Calculated properties

copper tungsten oxide Cu2WO4 [I4_1/amd, No. 141] | r2SCAN+U | calculated band-gap energy 2.61 eV; vs measured: Cu2WO4 (P1): band gap = 1.97 eV (powder, diffuse reflectance)
GeNbCl8 [Cmmm, No. 65] | QSGW | calculated band-gap energy 3.71 eV
ScAlO3 (scandium aluminate) [P6_3cm, No. 185] | DFT-HSE06 | calculated band-gap energy 6.35 eV
Sc2MgB4N [R-3m, No. 166] | DFT-r2SCAN | calculated band-gap energy 0.00 eV
intermetallic LiZrPdIn [F-43m, No. 216], start: r²SCAN | GW (G0W0 from r2SCAN) | calculated band-gap energy 0.86 eV
Ba2SrTeO6 [R-3, No. 148] | DFT-HSE06 | calculated band-gap energy 5.38 eV
chalcopyrite cadmium silicon phosphide | an optimally tuned hybrid with spin-orbit coupling | calculated band-gap energy 2.08 eV; vs measured: band gap = 2.2 eV (chalcopyrite, 0 K)
intermetallic YMnCo4 [P-6m2, No. 187] | DFT-r2SCAN | calculated band-gap energy 0.00 eV
intermetallic Sr4LaIr [I4/m, No. 87] | DFT-r2SCAN | calculated band-gap energy 0.00 eV
Li2Cd(CN2)2 [P-3m1] | DFT-HSE06 | calculated band-gap energy 4.25 eV
LaNF [C2/m, No. 12] | DD-r2SCANH with spin-orbit coupling | calculated band-gap energy 2.97 eV
Ge9Si [I-4m2] | DFT-HSE06 | calculated band-gap energy 0.89 eV
MoGeSi [P3_212, No. 153] | DFT-HSE06 | calculated band-gap energy 0.50 eV
ordered CsBr0.5Cl2.5 [P2_1/m, No. 11] | DFT-HSE06 | calculated band-gap energy 3.75 eV
SrLa5BiSe7 [P1] | DFT-r2SCAN | calculated band-gap energy 1.18 eV
ZrTeSe2 [P21/m] | DFT-HSE06 | calculated band-gap energy 0.12 eV